At the PBE+D2 level, a sheet of ZrNBr (Pmmn) (1 layer) shows an electron affinity of 4.6 eV.

Measurements on K (bcc, Im-3m) find a mean surface energy of 0.149 J/m². At the PET-OMAD-S (machine-learned potential) level, the (111) facet of bcc K (12.2-Å-thick slab) shows a specific surface energy of 0.1 J/m2.

According to DFT-PBEsol, the (010) facet of Al2GeSiO7 (Cm, #8) (11.8-Å-thick slab) has an average nearest-neighbour interatomic distance of 1.716 angstrom, a film thickness (nucleus to nucleus) of 10.88 angstrom and a closest atom–atom distance of 1.599 angstrom.

At the DFT-PBEsol level, a (111) film of Ni3Fe (about 10 Å thick, with Pt for the outermost Ni) shows a density of states within about 0.2 eV of the Fermi energy of 0.764 states/eV per atom and a largest atomic spin magnetic moment of 3.009 μ_B.

At the DFT-PBE level, Ti3HfCN3 (R3m, #160) shows a density of states within about 0.4 eV of the Fermi energy of 0.359 states/eV per atom.

According to DFT-PBEsol, the (100) facet of ordered Mg0.8Zn0.2O (C2/m, #12) (4.3-Å-thick slab) has a computed bandgap of 0.5 eV.

At the PBE+D3(BJ) level, neutral H_{i} in ordered MoS0.5Se1.5 (P3m1, #156) (vs. pure elements, 24 atoms/cell) shows a formation energy E_f of 0.9 eV.

According to DFT-PBE, ordered In0.6Ga0.4As (Cm, #8) has a lattice constant a of 14.07 angstrom, a lattice parameter b of 4.248 angstrom, a lattice parameter c of 10.42 angstrom, a density ρ of 5.250 g cm⁻³, an average nearest-neighbour interatomic distance of 2.565 angstrom and a β angle of the conventional unit cell of 119.3 deg.

At the rev-vdW-DF2 level, a two-dimensional crystal of lead tin oxide PbSnO2 (Pmma, #51) (1 ML) shows an ionization potential of 4.8 eV.

In experiments on Cu2O (Pn-3m), the band gap is 2.17 eV (cuprite, single crystal, 1.2 K, optical absorption). At the PBE+U level, Cu2O (Pn-3m) shows a computed bandgap of 0.6 eV.

According to DFT-PBEsol, TiSnO4 (F-43m) has a lattice constant a of 8.608 angstrom.

According to PBE+D3(BJ), a two-dimensional crystal of tantalum tungsten sulfide TaWS4 (Pmma, #51) (2-layer) has an average nearest-neighbour interatomic distance of 2.424 angstrom, a separation of the outermost nuclei along the surface normal of 9.155 angstrom and an average interlayer spacing of 6.006 angstrom.

At the HSEsol level, Ba4Zr3TiO12 (Im-3m) shows a computed bandgap of 4.1 eV.

At the DFT-PBE level, the (001) facet of niobium iridium germanide NbIrGe (Pnma, #62) (3.7-Å-thick slab) shows a specific surface energy of 1.9 J/m2.

According to DFT-PBEsol, V substituting for Ti (site 1 of 2) in Zr2Ti3N5 (R-3m) (1 in 12) has a density of states within about 0.4 eV of the Fermi energy of 0.384 states/eV per atom.

At the DFT-PBEsol level, Pb6Sn4Se3STe6 (C2, #5) shows a computed bandgap of 0.0 eV.